DFT results

Task: estimate the r²SCAN+D3(BJ) result for a nanosheet of gamma-gallium selenide in R3m (2-layer).
Answer: calculated smallest valence-to-conduction band gap at the same k-point 2.087 eV
When GaSe (R3m) is measured, the band gap is 3.5 eV (film, doped, 1 layer, 77 K, Scanning tunnelling spectroscopy).

Q: What does PBEsol give for the RuAg2(111) surface in Fm-3m (14.4 Å thin film)?
A: The work function Φ is 5.0 eV.

Q: What does PBE+D3(BJ) give for a nanosheet of BiInSb2Te6 in Cm (2-layer) (remark: doubtful)?
A: The electron affinity (EA) is 4.7 eV.

Q: What does SevenNet-0 (machine-learned potential) give for the (010) face of barium diselenide (BaSe2) in C2/c (4.8 Å thin film) (remark: doubtful)?
A: The E_surf is 0.4 J/m^2.